Calculated properties

FeIr<sub>2</sub>Pd (R3m, No. 160)
functional: DFT-r2SCAN
remark: doubtful; without LO-TO splitting
highest phonon wavenumber at q = 0 (without LO–TO splitting): 288 cm^-1

Sr<sub>4</sub>Ag (I4/m, No. 87)
functional: DFT-PBEsol
remark: without LO-TO splitting
highest phonon wavenumber at q = 0 (without LO–TO splitting): 112 cm^-1

Ta<sub>5</sub>Ru (Cmmm, No. 65)
functional: DFT-PBEsol
remark: without LO-TO splitting
highest phonon wavenumber at q = 0 (without LO–TO splitting): 201 cm^-1

In<sub>3</sub>AsS<sub>2</sub> (Immm, No. 71)
functional: PET-MAD-S 1.6 (machine-learned potential)
remark: without LO-TO splitting
highest phonon wavenumber at q = 0 (without LO–TO splitting): 202 cm^-1

Ti<sub>2</sub>Ru<sub>3</sub>Ga (P-3m1, No. 164)
functional: DFT-PBEsol
remark: without LO-TO splitting
highest phonon wavenumber at q = 0 (without LO–TO splitting): 293 cm^-1

Ag<sub>2</sub>SbTe<sub>2</sub>Se (Cmc2<sub>1</sub>, No. 36)
functional: DFT-r2SCAN
remark: without LO-TO splitting
highest phonon wavenumber at q = 0 (without LO–TO splitting): 215 cm^-1

Ti<sub>3</sub>Cu<sub>4</sub>Si<sub>2</sub> (P-62m, No. 189)
functional: PET-MAD-S 1.6 (machine-learned potential)
remark: without LO-TO splitting
highest phonon wavenumber at q = 0 (without LO–TO splitting): 385 cm^-1

trigonal Bi₂AcLi₂Rb (#164)
functional: MACE-MPA-0 (machine-learned potential)
remark: without LO-TO splitting
highest phonon wavenumber at q = 0 (without LO–TO splitting): 305 cm^-1

ZrTa<sub>2</sub>Fe<sub>3</sub> (P4/mmm, No. 123)
functional: EAM (force field)
remark: without LO-TO splitting
highest phonon wavenumber at q = 0 (without LO–TO splitting): 248 cm^-1

Sr<sub>2</sub>AlGeP (P2<sub>1</sub>/m, No. 11)
functional: PET-OMAD-S (machine-learned potential)
remark: without LO-TO splitting
highest phonon wavenumber at q = 0 (without LO–TO splitting): 462 cm^-1

ScNbGe (P4/nmm, No. 129)
functional: AM05
remark: without LO-TO splitting
highest phonon wavenumber at q = 0 (without LO–TO splitting): 279 cm^-1

Hf<sub>2</sub>TiVN<sub>4</sub> (R-3m, No. 166)
functional: SevenNet-l3i5 (machine-learned potential)
remark: without LO-TO splitting
highest phonon wavenumber at q = 0 (without LO–TO splitting): 591 cm^-1

KPtF6 (R-3)
functional: SevenNet-0 (machine-learned potential)
remark: without LO-TO splitting
highest phonon wavenumber at q = 0 (without LO–TO splitting): 578 cm^-1

TiTaMnIr (F-43m, No. 216)
functional: SevenNet-l3i5 (machine-learned potential)
remark: without LO-TO splitting
highest phonon wavenumber at q = 0 (without LO–TO splitting): 177 cm^-1

LaRhCuZn (R3m)
functional: DFT-PBEsol
remark: without LO-TO splitting
highest phonon wavenumber at q = 0 (without LO–TO splitting): 235 cm^-1

MnHgTe<sub>2</sub> (R-3m, No. 166)
functional: DFT-PBEsol
remark: without LO-TO splitting
highest phonon wavenumber at q = 0 (without LO–TO splitting): 234 cm^-1

LaPtAuAl<sub>2</sub> (P4/nmm, No. 129)
functional: PET-OMAD-S (machine-learned potential)
remark: without LO-TO splitting
highest phonon wavenumber at q = 0 (without LO–TO splitting): 302 cm^-1

Fe<sub>2</sub>Pt<sub>3</sub> (Fdd2, No. 43)
functional: MEAM (force field)
remark: without LO-TO splitting
highest phonon wavenumber at q = 0 (without LO–TO splitting): 268 cm^-1

Ti<sub>3</sub>Ir<sub>2</sub>NiInAl<sub>2</sub> (Amm2, No. 38)
functional: DFT-PBEsol
remark: without LO-TO splitting
highest phonon wavenumber at q = 0 (without LO–TO splitting): 355 cm^-1

Mg4Sn3 (Immm)
functional: MACE-MPA-0 (machine-learned potential)
remark: without LO-TO splitting
highest phonon wavenumber at q = 0 (without LO–TO splitting): 203 cm^-1

ScPdAg (I4mm)
functional: DFT-PBEsol
remark: without LO-TO splitting
highest phonon wavenumber at q = 0 (without LO–TO splitting): 228 cm^-1

Y3FeAl3Sn2 (P-62m)
functional: PET-OMat-S (machine-learned potential)
remark: without LO-TO splitting
highest phonon wavenumber at q = 0 (without LO–TO splitting): 324 cm^-1

TaCo8 (I4/mmm)
functional: PET-OMat-S (machine-learned potential)
remark: without LO-TO splitting
highest phonon wavenumber at q = 0 (without LO–TO splitting): 256 cm^-1

Mg<sub>2</sub>GeO<sub>4</sub> (Pbam, No. 55)
functional: MACE-MPA-0+D3(BJ) (machine-learned potential)
remark: without LO-TO splitting
highest phonon wavenumber at q = 0 (without LO–TO splitting): 688 cm^-1
experimental value: Mg2GeO4 (Fd-3m): highest zone-centre phonon 777 cm⁻¹ (powder, Raman)